With PET-OMAD-S (machine-learned potential), we obtain for SrCaZnN2 [I4mm, No. 107] a volume of 17.2 Å³/atom. Calculations on SrCa3Pt4Ga2 [C2] with BEEF-vdW yield a volume of 22.7 Å³/atom. Calculations on cubic Laves phase TaCr2 (+2.25% biaxial strain in the (111) plane) with PET-OMat-S (machine-learned potential) yield a volume of 14.2 Å³/atom. As measured, unstrained TaCr2 (P63/mmc) has a volume of 14.11 Å³/atom (diffraction). Calculations on Sc2AlO [P63/mmc, No. 194] with MACE-MPA-0 (machine-learned potential) yield a volume of 15.7 Å³/atom. Calculations on YSeO3F [P21/m, No. 11] with r2SCAN+rVV10 yield a volume of 16.4 Å³/atom. Calculations on calcite-type SrCO3 [R-3c] with SCAN+rVV10 yield a volume of 14.2 Å³/atom. As measured, SrCO3 (Pnma) has a volume of 12.95 Å³/atom (diffraction). Calculations on MoRu2IrAl2 [I4mm, No. 107] with HSE06 yield a volume of 13.5 Å³/atom. With TM, we obtain for ScZrTi2P2 [I4mm, No. 107] a volume of 16.3 Å³/atom. With r2SCAN, we obtain for Hg2ZnSeTe2 [Imm2] (-3.6% uniaxial strain along [100]) a volume of 30.5 Å³/atom. With GAM, we obtain for Pd4Zn2AgSn [P4/mmm, No. 123] (remark: doubtful: it relaxed to a cell whose proportions differ from the given one's by over 8%) a volume of 16.5 Å³/atom. Calculations on BaSn2S3 [C2/c, No. 15] with PET-OMat-S (machine-learned potential) yield a volume of 33.6 Å³/atom. In the lab, BaSn2S3 (P21/m) shows a volume of 26.70 Å³/atom (diffraction). Calculations on K2NaVO8 [I-42m, No. 121] with PBEsol yield a volume of 13.2 Å³/atom. With MACE-MPA-0 (machine-learned potential), we obtain for CaAgInSe3 [Cm] a volume of 31.3 Å³/atom. With BEEF-vdW, we obtain for titanium orthosilicate [P2/c, No. 13] a volume of 9.2 Å³/atom. Calculations on K6O2S [P-31m, No. 162] with LDA yield a volume of 28.1 Å³/atom. With r2SCAN, we obtain for ScCuSi [P63/mmc, No. 194] (+0.8% biaxial strain in the (0001) plane) a volume of 16.0 Å³/atom. Calculations on LiMgZrAu [F-43m, No. 216] with r2SCAN yield a volume of 17.8 Å³/atom. With r2SCAN, we obtain for InAl2P2As [I-4m2] (-1.5% biaxial strain in the (110) plane) a volume of 22.5 Å³/atom. Calculations on SnGeSeTe [R3m] with PBEsol yield a volume of 26.4 Å³/atom. Calculations on Li2HfI6 [R-3, No. 148] with vdW-DF yield a volume of 37.8 Å³/atom. With PBEsol, we obtain for BaFeRhP2 [I-4m2, No. 119] a volume of 18.3 Å³/atom. Calculations on PdMgSn [F-43m, No. 216] with MS-B86bl yield a volume of 21.0 Å³/atom. With MEAM (force field), we obtain for alpha-calcium (+1.5% uniaxial strain along [111]) a volume of 43.8 Å³/atom. Experimentally, unstrained Ca (Fm-3m) has a volume of 43.93 Å³/atom (298 K, diffraction). Calculations on ZnInGaTe3S [P1, No. 1] with r2SCAN+D3(BJ) yield a volume of 29.2 Å³/atom. Calculations on Li5InO4 [C2/m] with r2SCAN yield a volume of 10.6 Å³/atom. Calculations on Sr2AgAu3Al6 [P-6m2, No. 187] with MS-PBEl yield a volume of 20.1 Å³/atom. With PBEsol, we obtain for Ag2Cu [P4/nmm, No. 129] a volume of 14.9 Å³/atom. With PBEsol, we obtain for VWIrAu [Pmmm] a volume of 14.6 Å³/atom. With HSE06, we obtain for NiAl [P63/mmc] a volume of 13.7 Å³/atom. In experiments on NiAl (Pm-3m), the volume is 11.96 Å³/atom (diffraction). With HSE06, we obtain for LaPdSi [P-6m2, No. 187] (+2.4% uniaxial strain along [1-100]) a volume of 22.5 Å³/atom. With SOGGA, we obtain for In4P3Sb [Amm2, No. 38] a volume of 27.3 Å³/atom. Calculations on MgZnSe2 [R3m] with PET-OMat-S (machine-learned potential) yield a volume of 25.3 Å³/atom.